First-principles data

CdTe (cadmium(II) telluride), +0.75% shear strain between [110] and [001]; sX-LDA; computed bandgap: 1.2 eV [lab value: unstrained CdTe (sphalerite, F-43m): band gap = 1.5 eV (at Γ)]
BaInPt4 in F-43m, cubic; HSE (remark: without LO-TO splitting); ω_max(Γ): 198 1/cm
Ca2GeSe4Sn in P2/m, monoclinic; GGA-PBEsol (remark: doubtful); relative permittivity εr (electronic contribution, averaged over directions): 10.47; mean long-wavelength refractive index: 3.236
MnP-type nickel monosilicide, +1.5% uniaxial strain along [010]; MACE-MPA-0 (machine-learned potential); E_strained − E_unstrained: 0.467 meV per atom; applied uniaxial stress (σ > 0 for tension): 0.816 GPa
Br2Cl2CsInRb2 in P2/m, monoclinic; DFT-LDA (remark: doubtful: the cell and its end members may not have kept one structure); energy of mixing ΔE_mix (reference states: CsRb2InBr4 and CsRb2InCl4, both in space group P2/m): 18.51 meV per atom
As6In7P in R3m, rhombohedral, +1% uniaxial strain along [11-20]; SevenNet-0+D3(BJ) (machine-learned potential); V/N: 28 A^3/atom
Ni3O6Pt in R3, rhombohedral; MVS; net magnetization: 0.0 μB per atom
Y4SeO3F4 in I4mm; r²SCAN (remark: doubtful); directional harmonic mean hole mass ⟨1/mh*⟩⁻¹: 0.792 m0
NaSbSe2 in R-3m, rhombohedral, -0.75% biaxial strain in the (11-20) plane; PET-OMat-S (machine-learned potential) (remark: without LO-TO splitting); ω_max(Γ): 183 1/cm
Pd2Tl3 in P-3m1, trigonal, -1.6% biaxial strain in the (10-10) plane; r²SCAN; mean density of states in a window of roughly ±0.2 eV centred on EF: 0.280 states/eV per atom; E_strained − E_unstrained: 3.670 meV per atom; average in-plane stress (σxx + σyy)/2 (tensile > 0): -1.665 GPa
CaCu3Ge in P4mm, tetragonal; r²SCAN; heat of formation: -0.2 eV/atom
L10 CoPt in P4/mmm, tetragonal, -2.4% uniaxial strain along [110]; MEAM (force field); V/N: 13 A^3/atom [lab value: unstrained CoPt (P4/mmm): volume = 13.34 Å³/atom (diffraction)]
AgCsF6 in R-3m, rhombohedral, at 1.5 GPa; r²SCAN (remark: doubtful: two programs disagree under PBEsol); ne − no: -0.033
Fe2OsRuSi4Sr2 in C222, orthorhombic; PBEsol+DMFT (remark: not the ground state); largest persistent d-electron local moment in the paramagnet: 1.243 μB; instantaneous d-shell moment (maximum over sites): 2.038 μB; mass enhancement factor: 2.201
NaS2Tl in R-3m, rhombohedral; r²SCAN; lattice parameter a: 3.921 Å; c: 19.98 Å; volumetric mass density: 5.459 g/cm3; average nearest-neighbor distance: 2.770 Å
B2CTe in I-42d; GGA-PBEsol; heat of formation: 0.4 eV/atom
Pd3Si2 in R-3m, -1.2% biaxial strain in the (0001) plane; MACE-MPA-0 (machine-learned potential); lowest zone-centre optic mode frequency (negative when imaginary): 59.68 1/cm
Fe4ScTi in F-43m, cubic; AM05+SOC (remark: doubtful); mean density of states in a window of roughly ±0.2 eV centred on EF: 0.757 states/eV per atom; max. atomic spin moment ms: 1.920 μB; largest absolute orbital contribution to an atom's magnetic moment: 0.040 μB
β-dimagnesium silicide, +1% biaxial strain in the (111) plane; HSE; computed bandgap: 0.6 eV [lab value: unstrained Mg2Si (antifluorite, Fm-3m): band gap = 0.77 eV (0 K, indirect)]
CrTa2V2W in P4mm, tetragonal; MS1; V/N: 15 A^3/atom
BaSrTa2N2O4 in I4mm; r²SCAN; V/N: 14 A^3/atom
Nb5Ir in Cmmm, on the lattice of V5Ir; GGA-PBEsol; lowest zone-centre optic mode frequency (negative when imaginary): 159.2 1/cm
Cd2MgTe3 in Cmc21, orthorhombic, on the lattice of MgHg2Te3; CAM-B3LYP; computed minimum direct band gap: 4.556 eV
Ca2PtFeN in P4/mmm; HSE; mean density of states in a window of roughly ±0.4 eV centred on EF: 0.165 states/eV per atom; spin polarization near the Fermi level: -43.93 %; max. atomic spin moment ms: 2.963 μB